DFT results

crystal	symmetry	case	method	remark	result	experiment
BaSi2	P6/mmm	-	DFT (PBEsol)	-	bulk modulus B 57 GPa	BaSi2 (Pnma): bulk modulus = 27.94 GPa (powder, high-pressure X-ray diffraction)
gamma-Nb4N3	I4/mmm	+3% biaxial strain in the (100) plane	DFT (PBEsol)	-	density of states N(E) averaged over approximately E_F ± 0.2 eV 0.436 states/eV per atom; total energy per atom referenced to zero strain 43.47 meV/atom; direction-averaged in-plane stress σ_ip (positive for tension) 18.52 GPa	-
TiHfCN	P4/mmm	-	PET-OMAD-S (machine-learned potential)	-	mean atomic volume 10.8 Å³/atom	-
rutile NbO₂	-	-	DFT (PBEsol)	doubtful	mean atomic volume 11.6 Å³/atom	NbO2 (I41/a): volume = 11.72 Å³/atom (diffraction)
trigonal GaAl₂As₃	P3m1, No. 156	+1.5% biaxial strain in the (0001) plane	SevenNet-0 (machine-learned potential)	-	total energy per atom referenced to zero strain 4.187 meV/atom; direction-averaged in-plane stress σ_ip (positive for tension) 1.848 GPa	-
tetragonal AgLi₃H₈N₄	I-4, No. 82	+3% biaxial strain in the (001) plane	DFT (PBEsol)	-	effective mass of electrons 0.51 mₑ	-
21R-SiC	-	-	Tersoff (force field)	-	G_VRH 182.1 GPa; VRH Young's modulus 429.9 GPa; second-order elastic constant C11 485.2 GPa; second-order elastic constant C12 123.2 GPa; second-order elastic constant C13 64.45 GPa; second-order elastic constant C33 544.0 GPa	SiC (hexagonal, P63mc): Young's modulus = 400 GPa (single crystal, whisker); SiC (phase not stated): shear modulus = 168 GPa (298 K)
trigonal Cd₃Zn₃Se₂Te₄	P3m1, No. 156	-	DFT (PBE)	-	calculated density 5.416 g/cm^3; mean nearest-neighbour distance 2.651 Å; a-axis length 4.422 Å; c 21.76 Å; average nearest-neighbor distance at the 4-coordinate Zn site 2.658 Å	-
hexagonal ordered Ge₁.₅Sn₁.₅N₄	P-6, No. 174	-	DFT (r2SCAN)	-	calculated density 5.678 g/cm^3; mean nearest-neighbour distance 1.896 Å; a-axis length 8.444 Å; c 3.249 Å; average nearest-neighbor distance at the 4-coordinate Sn site 2.024 Å	-
monoclinic Li₂NiZrO₄	C2/m, No. 12	-	PW91	doubtful	effective mass of electrons 2.34 mₑ	-
Al2PdAu	Fm-3m	-	DFT (LDA)	-	lowest ω_opt(Γ) (< 0 if imaginary) 89.04 1/cm	-
tetragonal SrSe₂	I4/mcm, No. 140	-	DFT (PBEsol)	-	bulk modulus B 47 GPa	-
hexagonal ordered W₀.₂₅Mo₀.₇₅Se₂	P-6m2, No. 187	+1.5% biaxial strain in the (0001) plane, other dimensions held	PBE0@PBE	-	computed band gap E_g 1.94 eV	-
tetragonal Mg₃F₂Br₄	I4/mmm, No. 139	-	DFT (PBEsol)	doubtful: it includes the strain energy of another functional's geometry	formation energy from the elements -2.11 eV/atom	-
orthorhombic GdIrGe	Pnma, No. 62	-	PBE+U	-	computed band gap on the k-point mesh, which may exceed the true gap (0 if below 0.1 eV) 0.00 eV	-
tetragonal BaSrHfSnO₆	P4₂/mmc, No. 131	-	DFT (PBEsol)	-	bulk modulus B 165 GPa	-